Lattice constant a: calculated and measured

EuIrP (P213). Calculations give 6.336 Å with PBE+U. Experiment gives 6.272 Å (single crystal, single-crystal X-ray diffraction).

Li14P2N6O3 (P-3). Calculations give 5.622 Å with DFT (r2SCAN). In the lab it is 5.688 Å (powder X-ray diffraction).

ThGa2 (P6/mmm). Calculations give 4.22 Å with DFT-PBEsol and 4.236 Å with DFT (r2SCAN). Experiment gives 4.249 Å (diffraction).

CaCoSi (P4/nmm). Calculations give 3.864 Å with DFT (r2SCAN) and 3.865 Å with DFT-PBEsol. Measurements give 3.977 Å (X-ray diffraction).

MnCoSb (Fm-3m). Calculations give 11.67 Å with DFT (r2SCAN) and 11.38 Å with DFT-PBEsol. Experiment gives 11.73 Å (cubic Co2MnSb/MnSb superstructure with doubled cell, powder, X-ray diffraction).

Sc6CoTe2 (P-62m). Calculations give 7.715 Å with DFT (r2SCAN) and 7.652 Å with DFT-PBEsol. In the lab it is 7.718 Å (polycrystal, 295 K, powder X-ray diffraction).

rock-salt CoO. Calculations give 4.25 Å with PBE0, 4.25 Å with hybrid DFT (HSE06) and 4.23 Å with DFT (r2SCAN). Experiment gives 4.25 Å (rock salt) and 4.27 Å (fcc lattice).

L21 Ni2HfGa. Calculations give 5.939 Å with DFT (LDA), 6.041 Å with hybrid DFT (HSE06) and 5.994 Å with DFT-PBEsol. Measurements give 6.045 Å (diffraction).

MnAu4 (I4/m). Calculations give 6.56 Å with DFT-PBE, 6.429 Å with DFT-PBEsol and 6.521 Å with DFT (r2SCAN). Measurements give 6.446 Å (Ni4Mo type, ordered, X-ray powder diffraction), 6.45 Å (D1a) and 6.459 Å (tetragonal Ni4Mo-type, X-ray diffraction).

Ba5Si3 (P4/ncc). Calculations give 8.512 Å with DFT-PBE and 8.523 Å with DFT (r2SCAN). In the lab it is 8.436 Å (diffraction) and 8.465 Å (298 K, diffraction).

BaCo2As2 (I4/mmm). Calculations give 3.821 Å with DFT-PBEsol. In the lab it is 3.954 Å (ThCr2Si2-type body-centered tetragonal, 300 K, powder XRD), 3.954 Å (powder X-ray diffraction) and 3.952 Å (single crystal, 295 K, single-crystal X-ray diffraction).

Bi12SiO20 (I23). Calculations give 10.16 Å with PBE0, 10.07 Å with DFT-PBEsol and 9.947 Å with DFT (LDA). Measurements give 10.104 Å.